[HSE06+D3] zirconium(IV) selenide (R-3m, no. 166), biaxial ε∥ = +0.75%, (0001) plane: lattice parameter a = 3.805 Å, c-axis lattice parameter = 19.39 Å, crystallographic density Dx = 5.106 g/cm^3, average nearest-neighbor distance = 2.689 Å, distance from zirconium to the closest atom in its first coordination shell = 2.689 Å, maximum distance from Zr to its first-shell neighbors = 2.689 Å [measured: unstrained ZrSe2 (P-3m1): density = 5.47 g/cm³]
[r2SCAN+rVV10] α-SnSe (Pnma): lattice parameter a = 11.58 Å, lattice parameter b = 4.126 Å, c-axis lattice parameter = 4.571 Å, crystallographic density Dx = 6.014 g/cm^3, average nearest-neighbor distance = 2.753 Å, distance from selenium to the closest atom in its first coordination shell = 2.753 Å [measured: a = 11.53 Å (low-temperature orthorhombic, Pnma setting, powder XRD, on the paper's own axes), density = 6.19 g/cm³ (orthorhombic)]
[r2SCAN meta-GGA] h-BN-type magnesia: lattice parameter a = 3.479 Å, c-axis lattice parameter = 4.175 Å, crystallographic density Dx = 3.059 g/cm^3, average nearest-neighbor distance = 2.009 Å, distance from oxygen to the closest atom in its first coordination shell = 2.009 Å, maximum distance from O to its first-shell neighbors = 2.087 Å [measured: MgO (Fm-3m): density = 3.58 g/cm³ (Irtran 5)]
[r2SCAN meta-GGA] SrLaAgSe3 (Cmcm, no. 63): lattice parameter a = 4.294 Å, lattice parameter b = 13.91 Å, c-axis lattice parameter = 11.17 Å, crystallographic density Dx = 5.686 g/cm^3, average nearest-neighbor distance = 2.786 Å
[r2SCAN meta-GGA] BaAl2S4 (I422): lattice parameter a = 7.812 Å, c-axis lattice parameter = 5.890 Å, crystallographic density Dx = 2.952 g/cm^3, average nearest-neighbor distance = 2.407 Å
[DFT (PBEsol)] KBe2BO3F2 (R32, no. 155): lattice parameter a = 4.432 Å, c-axis lattice parameter = 18.80 Å, crystallographic density Dx = 2.397 g/cm^3, average nearest-neighbor distance = 1.598 Å [measured: a = 4.427, c = 18.744 Å, density = 2.41 g/cm³ (single crystal)]
[r2SCAN meta-GGA] GaAlS2Se (Cm, no. 8), uniaxially strained by +1.2% along [010]: lattice parameter a = 12.41 Å, lattice parameter b = 3.793 Å, c-axis lattice parameter = 5.440 Å, crystallographic density Dx = 3.429 g/cm^3, average nearest-neighbor distance = 2.263 Å, distance from sulfur to the closest atom in its first coordination shell = 2.180 Å
[DFT (PBEsol)] CuAu-ordered GaAlN2 (P-4m2, no. 115), under an applied pressure of 16 GPa: lattice parameter a = 3.070 Å, c-axis lattice parameter = 4.315 Å, crystallographic density Dx = 5.092 g/cm^3, average nearest-neighbor distance = 1.864 Å, distance from gallium to the closest atom in its first coordination shell = 1.902 Å, maximum distance from Ga to its first-shell neighbors = 1.902 Å
[r2SCAN meta-GGA] BaLa2Ca3 (P4/mmm): lattice parameter a = 4.329 Å, c-axis lattice parameter = 14.25 Å, crystallographic density Dx = 3.328 g/cm^3, average nearest-neighbor distance = 3.806 Å, average distance from La to its 14 nearest neighbors = 4.035 Å
[r2SCAN meta-GGA] B4P2BiSb (P-4m2): lattice parameter a = 3.474 Å, c-axis lattice parameter = 10.02 Å, crystallographic density Dx = 5.989 g/cm^3, average nearest-neighbor distance = 2.088 Å
[r2SCAN+D3(BJ)] 1T-vanadium(IV) selenide (P-3m1, no. 164), biaxial ε∥ = +0.8%, (0001) plane: lattice parameter a = 3.428 Å, c-axis lattice parameter = 6.024 Å, crystallographic density Dx = 5.656 g/cm^3, average nearest-neighbor distance = 2.495 Å, distance from selenium to the closest atom in its first coordination shell = 2.495 Å, maximum distance from Se to its first-shell neighbors = 2.495 Å [measured: unstrained VSe2 (1T polytype, P-3m1): a = 3.358, c = 6.101 Å (300 K, powder X-ray diffraction)]
[r2SCAN meta-GGA] InAl3PAs3 (Pmm2, no. 25), under an applied pressure of 2 GPa: lattice parameter a = 4.016 Å, lattice parameter b = 4.016 Å, c-axis lattice parameter = 11.37 Å, crystallographic density Dx = 4.087 g/cm^3, average nearest-neighbor distance = 2.437 Å, distance from arsenic to the closest atom in its first coordination shell = 2.430 Å
[r2SCAN meta-GGA] akimotoite (magnesium metasilicate) (R-3, no. 148), uniaxially strained by +3% along [0001]: lattice parameter a = 4.714 Å, c-axis lattice parameter = 13.94 Å, crystallographic density Dx = 3.728 g/cm^3, average nearest-neighbor distance = 1.817 Å, distance from silicon to the closest atom in its first coordination shell = 1.771 Å, maximum distance from Si to its first-shell neighbors = 1.829 Å [measured: unstrained MgSiO3 (akimotoite, R-3): a = 4.744, c = 13.566 Å (298 K); unstrained MgSiO3 (ilmenite, R-3): density = 3.81 g/cm³]
[r2SCAN meta-GGA] BaHfBi2 (R-3m, no. 166), biaxial ε∥ = -1%, (0001) plane: lattice parameter a = 4.412 Å, c-axis lattice parameter = 24.11 Å, crystallographic density Dx = 8.992 g/cm^3, average nearest-neighbor distance = 3.140 Å, distance from barium to the closest atom in its first coordination shell = 3.495 Å, maximum distance from Ba to its first-shell neighbors = 3.495 Å
[HSE06 hybrid DFT] K2AuCoO4 (Pm): lattice parameter a = 5.716 Å, lattice parameter b = 4.436 Å, c-axis lattice parameter = 11.85 Å, crystallographic density Dx = 4.398 g/cm^3, average nearest-neighbor distance = 2.058 Å
[HSE06 hybrid DFT] Ga3AlN4 (R3m, no. 160), uniaxially strained by -0.8% along [11-20]: lattice parameter a = 3.158 Å, c-axis lattice parameter = 30.97 Å, crystallographic density Dx = 5.472 g/cm^3, average nearest-neighbor distance = 1.919 Å, distance from gallium to the closest atom in its first coordination shell = 1.933 Å, maximum distance from Ga to its first-shell neighbors = 1.958 Å
[r2SCAN meta-GGA] SnPtSe4 (Imma, no. 74): lattice parameter a = 7.503 Å, lattice parameter b = 7.698 Å, c-axis lattice parameter = 10.63 Å, crystallographic density Dx = 6.815 g/cm^3, average nearest-neighbor distance = 2.555 Å
[DFT (PBEsol)] PtPdAgGa (Cmm2, no. 35): lattice parameter a = 4.081 Å, lattice parameter b = 4.101 Å, c-axis lattice parameter = 7.151 Å, crystallographic density Dx = 13.30 g/cm^3, average nearest-neighbor distance = 2.644 Å, average distance from Ga to its 12 nearest neighbors = 2.688 Å
[DFT (PBEsol)] CoNiTe2O2 (P4mm, no. 99): lattice parameter a = 3.695 Å, c-axis lattice parameter = 7.617 Å, crystallographic density Dx = 6.465 g/cm^3, average nearest-neighbor distance = 2.090 Å, distance from nickel to the closest atom in its first coordination shell = 1.908 Å, maximum distance from Ni to its first-shell neighbors = 1.908 Å
[HSE06 hybrid DFT] Zn2Ge2P2SbAs (P1, no. 1), biaxial ε∥ = +0.8%, (001) plane: lattice parameter a = 5.736 Å, lattice parameter b = 5.759 Å, c-axis lattice parameter = 6.831 Å, crystallographic density Dx = 4.848 g/cm^3, average nearest-neighbor distance = 2.404 Å, distance from zinc to the closest atom in its first coordination shell = 2.379 Å
[r2SCAN+D3(BJ)] ScAs3Se4Te2 (Cm): lattice parameter a = 19.87 Å, lattice parameter b = 3.837 Å, c-axis lattice parameter = 6.902 Å, crystallographic density Dx = 5.347 g/cm^3, average nearest-neighbor distance = 2.555 Å, β (conventional cell) = 96.98 °
[r2SCAN meta-GGA] Mg3CdTe4 (P-43m): lattice parameter a = 6.488 Å, crystallographic density Dx = 4.231 g/cm^3, average nearest-neighbor distance = 2.804 Å
[HSE06 hybrid DFT] Li2HgSnSeTe3 (Cm, no. 8), uniaxially strained by +0.8% along [010]: lattice parameter a = 8.789 Å, lattice parameter b = 9.028 Å, c-axis lattice parameter = 7.631 Å, crystallographic density Dx = 5.302 g/cm^3, average nearest-neighbor distance = 2.643 Å, distance from selenium to the closest atom in its first coordination shell = 2.529 Å
[r2SCAN meta-GGA] BaSiP2O8 (C2/m), -3% uniaxial strain along [010]: lattice parameter a = 8.038 Å, lattice parameter b = 4.825 Å, c-axis lattice parameter = 7.713 Å, crystallographic density Dx = 3.957 g/cm^3, average nearest-neighbor distance = 1.648 Å, distance from barium to the closest atom in its first coordination shell = 2.789 Å
[HSE06 hybrid DFT] Cd3ZnS4 (Pmm2, no. 25): lattice parameter a = 4.064 Å, lattice parameter b = 8.166 Å, c-axis lattice parameter = 5.782 Å, crystallographic density Dx = 4.594 g/cm^3, average nearest-neighbor distance = 2.451 Å, average distance from S to its 4 nearest neighbors = 2.500 Å
[r2SCAN meta-GGA] Sr2MgSb2 (Cmc21, no. 36): lattice parameter a = 4.773 Å, lattice parameter b = 17.89 Å, c-axis lattice parameter = 8.036 Å, crystallographic density Dx = 4.290 g/cm^3, average nearest-neighbor distance = 3.053 Å, average distance from Sb to its 2 nearest neighbors = 2.919 Å
[r2SCAN meta-GGA] chalcostibite copper antimony disulphide, uniaxially strained by -0.5% along [001]: lattice parameter a = 6.087 Å, lattice parameter b = 3.798 Å, c-axis lattice parameter = 14.49 Å, crystallographic density Dx = 4.947 g/cm^3, average nearest-neighbor distance = 2.328 Å, distance from antimony to the closest atom in its first coordination shell = 2.441 Å [measured: CuSbS2 (Pnma): a = 6.018, b = 3.796, c = 14.495 Å (diffraction, on the paper's own axes); unstrained CuSbS2 (chalcostibite, Pnma): density = 4.95 g/cm³]
[r2SCAN meta-GGA] InGaP2 (R3m): lattice parameter a = 4.014 Å, c-axis lattice parameter = 39.53 Å, crystallographic density Dx = 4.454 g/cm^3, average nearest-neighbor distance = 2.423 Å
[DFT (PBEsol)] SrHgIn2Ge (I4mm, no. 107), biaxial ε∥ = -2.4%, (110) plane: lattice parameter a = 4.726 Å, c-axis lattice parameter = 11.40 Å, crystallographic density Dx = 7.712 g/cm^3, average nearest-neighbor distance = 2.849 Å, distance from indium to the closest atom in its first coordination shell = 2.817 Å, maximum distance from In to its first-shell neighbors = 2.856 Å
[r2SCAN meta-GGA] Ba2Ta2O7 (Imma): lattice parameter a = 7.647 Å, lattice parameter b = 10.70 Å, c-axis lattice parameter = 7.972 Å, crystallographic density Dx = 7.624 g/cm^3, average nearest-neighbor distance = 2.081 Å, distance from tantalum to the closest atom in its first coordination shell = 1.933 Å
[r2SCAN meta-GGA] ZrAuZn4 (P6/mmm), +1.6% biaxial strain in the (11-20) plane: lattice parameter a = 4.333 Å, c-axis lattice parameter = 6.097 Å, crystallographic density Dx = 9.339 g/cm^3, average nearest-neighbor distance = 2.616 Å, distance from zirconium to the closest atom in its first coordination shell = 2.917 Å, maximum distance from Zr to its first-shell neighbors = 3.048 Å
[r2SCAN meta-GGA] MgAg2SiS4 (I-42m, no. 121): lattice parameter a = 5.461 Å, c-axis lattice parameter = 11.60 Å, crystallographic density Dx = 3.806 g/cm^3, average nearest-neighbor distance = 2.281 Å